1. SnS with 10% SnSe, doped with 10^18.55 cm⁻³ Na, grown at 400 °C with anion share 0.85: HSE (33% exact exchange) acceptor level measured from the valence-band edge 0.00156 eV
2. rock-salt yttrium monoselenide: r2SCAN volume 24 Å³ per atom [experiment: volume = 23.19 Å³/atom (diffraction)]